Nb₄TiCN₄ (space group C2/m), neutral C self-interstitial, 30-atom cell, from the pure elements
functional: PET-OMat-S (machine-learned potential)
E_form: 3.92 eV

Pd₄Pt₂GeSi₂ (space group Amm2)
functional: PBEsol
calculated band gap: 0.00 eV

Si2CGe (space group Cm), (010) surface, 6.9 Å film
functional: PBE
VBM depth below vacuum: 4.35 eV

GeCrTe3 (space group R-3), sheet, 2 layers
functional: r2SCAN+D3(BJ)
conduction band minimum below the vacuum level: 4.56 eV

Ga₃SbS₄(100) surface (space group I4/mmm), 13.7 Å film
functional: PBE
remark: doubtful
density of states within about 0.2 eV of the Fermi energy: 0.376 states/eV per atom

Sn₂ZnPt(11-20) surface (space group P-3m1), 6.6 Å film
functional: PBE
mean NN distance: 2.674 angstrom
z_max − z_min of the slab's atomic positions: 4.664 angstrom
smallest interatomic separation: 2.616 angstrom

α-Ge(111) surface, 13.1 Å film, hydrogen-capped
functional: LDA
VBM depth below vacuum: 3.95 eV

ordered Mg₀.₂₅Cd₀.₅Zn₀.₂₅O (space group P3m1), Sb replacing Cd (site 1 of 2), 1 in 8
functional: PBEsol
unit-cell parameter a: 3.375 angstrom
lattice constant c: 11.43 angstrom
average of the 4 shortest interatomic distances from the doping site: 2.137 angstrom
relative change in volume per atom: 0.790 %

ordered Mg₀.₂₅Zn₀.₇₅S₀.₅Se₀.₅ (space group P3m1)
functional: PET-OMAD-S+D3(BJ) (machine-learned potential)
E_f: -0.85 eV/atom

PtNiGe2 (space group Pmc21), (010) surface, 17.8 Å film
functional: LDA
calculated band gap: 0.00 eV

TiHfMgO₅ (space group C2/m)
functional: PBEsol
E_f: -3.16 eV/atom

HgSO₄ (space group Pmn2₁)
functional: PBEsol
unit-cell parameter a: 6.564 angstrom
cell length b: 4.820 angstrom
lattice constant c: 4.871 angstrom
density ρ: 6.392 g/cc
mean NN distance: 1.612 angstrom
smallest interatomic separation: 1.481 angstrom
expt.: a = 6.581, b = 4.785, c = 4.821 Å (diffraction, on the paper's own axes), density 6.47 g/cm³ (orthorhombic, 298 K)

B19 IrMo(100) surface (space group Pmma), 8.9 Å film
functional: PET-OMat-S (machine-learned potential)
specific surface energy: 2.33 J/m^2

rock-salt TiN, S replacing N, 1 in 16
functional: LDA
remark: doubtful: it includes the strain energy of another functional's geometry
ΔE_sub: 3.36 eV

HfS2, Cl substituting for S in a sheet, 1 in 24
functional: PBE
vacuum work function: 5.07 eV

GeBi₂Te₄, neutral Ge-on-Bi antisite (site 1 of 2) in a sheet, 28-atom cell, from the pure elements
functional: LDA
remark: doubtful: it includes the strain energy of another functional's geometry
E_form: 0.39 eV